Simulation summary

When AgNi2AlO4 in I-42m, No. 121 (+1.2% biaxial strain in the (110) plane) is calculated with DFT-r2SCAN (remark: doubtful: the cells may differ in a second way, such as a distortion that only some of them made, so their differences needn't come from the stated change; without LO-TO splitting), the highest zone-center phonon is 737 cm⁻¹.
We ran rVV10 on VSnS2Se2 in P-3m1 (remark: without LO-TO splitting) and found that its highest zone-center phonon is 342 cm⁻¹.
When SrAgZn2Sn in Imm2, No. 44 is calculated with PET-MAD-S 1.6 (machine-learned potential) (remark: without LO-TO splitting), the highest zone-center phonon is 180 cm⁻¹.
When BN in F-43m, No. 216 (+2.4% uniaxial strain along [001]) is calculated with DFT-HSE06 (remark: without LO-TO splitting), the highest zone-center phonon is 1066 cm⁻¹. When unstrained BN (zinc blende (cubic), F-43m) is measured, the highest zone-centre phonon is 1056 cm⁻¹ (Raman scattering).
We ran DFT-r2SCAN on FeSi-type RuSi (remark: without LO-TO splitting) and found that its highest zone-center phonon is 447 cm⁻¹.
When β-V2N is calculated with DFT-r2SCAN (remark: without LO-TO splitting), the highest zone-center phonon is 672 cm⁻¹.
When ZrIr2 in Cmmm, No. 65 is calculated with MACE-MPA-0 (machine-learned potential) (remark: without LO-TO splitting), the highest zone-center phonon is 220 cm⁻¹.
We ran DFT-r2SCAN on SnTi2CGe2 in I-4m2, No. 119 (on the lattice of SnSi2CGe2) (remark: without LO-TO splitting) and found that its highest zone-center phonon is 654 cm⁻¹.
We ran PET-MAD-S 1.6 (machine-learned potential) on Ga5P2As2Sb in R3m, No. 160 (remark: without LO-TO splitting) and found that its highest zone-center phonon is 371 cm⁻¹.
When CoSb2-type IrN2 (-2.4% uniaxial strain along [010]) is calculated with DFT-HSE06 (remark: without LO-TO splitting), the highest zone-center phonon is 995 cm⁻¹.
We ran MACE-MPA-0 (machine-learned potential) on Cs3TaS2Se2 in Fmm2, No. 42 (-1% biaxial strain in the (001) plane) (remark: without LO-TO splitting) and found that its highest zone-center phonon is 406 cm⁻¹.
When CdSnAsSb in R3m, No. 160 (+4.5% uniaxial strain along [0001], other dimensions held) is calculated with DFT-r2SCAN (remark: without LO-TO splitting), the highest zone-center phonon is 216 cm⁻¹.